Cr2CClF (P2/m, #10) by r2SCAN+rVV10 => ρ_calc 4.42 g/cc, decomposition energy ΔE_d (compound minus competing phases) 15 meV atom⁻¹, atomization energy per atom 4.75 eV per atom
Ir2NiSi (I4/mcm, #140) by r²SCAN => ρ_calc 15.12 g/cc, decomposition energy ΔE_d (compound minus competing phases) -5 meV atom⁻¹, atomization energy per atom 6.33 eV per atom, DOS(E_F) 0.43 per eV per atom
CaLaMnO4 (Aem2, #39) by r2SCAN+U+rVV10 => ρ_calc 5.49 g/cc, decomposition energy ΔE_d (compound minus competing phases) 60 meV atom⁻¹, DOS(E_F) 0.14 per eV per atom
cubic perovskite BaFeO3 by GGA-PBE => average volume per atom 12.3 A^3/atom; vs measured: BaFeO3 (R3m): volume 13.08 Å³/atom (293 K, diffraction)
2H-LiTaS2 (P63/mmc) by r²SCAN => ρ_calc 6.67 g/cc, decomposition energy ΔE_d (compound minus competing phases) -49 meV atom⁻¹, atomization energy per atom 5.31 eV per atom
PtAu (R3m) by r²SCAN => magnetic moment 0.00 Bohr magnetons per atom
KSiF5·H2O (Cm) by HSE => computed E_g (direct) 9.52 eV
RbPdF6 (R-3, #148) by r²SCAN => F2 release energy 0.35 eV per molecule, mass loss as F2 in the first decomposition step 6.2 %
m-Li2ZrO3 by GGA-PBE => magnetic moment 0.00 Bohr magnetons per atom
Li2B2O (R-3m, #166) by GGA-PBE => ρ_calc 2.26 g/cc, decomposition energy ΔE_d (compound minus competing phases) 539 meV atom⁻¹, atomization energy per atom 4.42 eV per atom, DOS(E_F) 0.15 per eV per atom
Tl4U3O11 (C2/m, #12) by r²SCAN => magnetic moment 0.00 Bohr magnetons per atom
Ruddlesden-Popper Sr2HfO4 (I4/mmm, #139) by GGA-PBE => E_form -3.13 eV per atom
NaAgO (I4/mmm, #139) by r2SCAN+rVV10 => average volume per atom 16.7 A^3/atom; vs measured: volume 17.43 Å³/atom (diffraction)
Ti2N2S (P-3m1) by HSE => computed E_g (direct) 1.38 eV
KCu2VS4 (Ama2, #40) by r²SCAN => E_form -0.97 eV per atom
TiTa3Tc (I4mm, #107) by r2SCAN+rVV10 => average volume per atom 16.8 A^3/atom